C6H6ClN3O2 (Pc): theory against experiment

Volume. Measurements give 10.72 Å³/atom (293 K, diffraction). Calculations give 9.91 Å³/atom with r²SCAN+rVV10.